Task: estimate the PBE0@PBE result for Na2HCl [R-3m] (-1.6% biaxial strain parallel to (0001)).
Answer: calculated band gap 5.9 eV

Q: What does hybrid DFT (HSE06) give for a two-dimensional crystal of GeBiSbTe4 (uniaxial strain of -1% in the sheet plane, transverse to the shortest primitive vector)?
A: The calculated band gap is 0.6 eV.

Q: What does LDA (VWN) give for α-PbCsBr3?
A: The calculated band gap is 1.5 eV.

Q: What does HSE06@PBE give for ZrOSe [F-43m]?
A: The calculated band gap is 2.4 eV.

Task: estimate the HSE06@PBE result for HfSSe [P-3m1] (at 2 GPa).
Answer: calculated band gap 0.8 eV

Q: What does DFT-LDA give for SSeI4 [Cmmm]?
A: The calculated band gap is 0.6 eV.

Q: What does PW91 give for wurtzite GaP [P63mc] ([11-20] axis strained by +2.4%, remaining dimensions unchanged)?
A: The calculated band gap is 1.1 eV.
Experiment gives GaP (P63mc) a band gap of 2.19 eV (nanostructure, film, 10 K, photoluminescence excitation).

Q: What does hybrid DFT (HSE06) give for SrAg2ZrS4 [Cmm2]?
A: The calculated band gap is 2.0 eV.

Q: What does HSE06@PBE give for GeSi5 [I-4m2]?
A: The calculated band gap is 1.1 eV.

Task: estimate the r2SCAN+D3(BJ) result for AlAsO4 [I-4] ([001] axis strained by -3%, remaining dimensions unchanged).
Answer: calculated band gap 5.2 eV

Task: estimate the DFT (r2SCAN) result for InSc5N6 [Cmmm] (+2% biaxial strain parallel to (100)).
Answer: calculated band gap 0.8 eV

Task: estimate the GFN1-xTB (tight binding) result for As2AlB3N6 [P3m1] (at 8 GPa).
Answer: calculated band gap 0.0 eV

Q: What does DFT (PBE) give for M'-TaLuO4 [P2/c] (uniaxial strain ε = +1% along [010])?
A: The calculated band gap is 4.1 eV.

Task: estimate the DFT (PBE) result for ordered Sn0.5Si0.5O2 [Imm2] (at 7.5 GPa).
Answer: calculated band gap 2.7 eV

Task: estimate the HSE06@PBE result for Sn5PbBa4O15 [P4/mmm].
Answer: calculated band gap 2.6 eV

Task: estimate the mBJ result for GaAlAs2 [P3m1] (-2.4% biaxial strain in the (0001) plane).
Answer: calculated band gap 1.7 eV